Computed values

Sc$_5$Sb$_4$Se (001) (No. 71), 10.1 Å film by DFT (LDA) -> calculated band gap 0.00 eV
GaInSbAs (No. 1) by r²SCAN0 -> calculated band gap 0.93 eV
YbNi4As2 (P42/mnm) by DFT-HSE06 -> calculated band gap 0.00 eV; vs expt.: band gap = 0 eV (a metal, no gap)
Li3LaAs2, (10-10) film, about 11 Å thick, with Na for the outermost Li by HSEsol -> calculated band gap 0.55 eV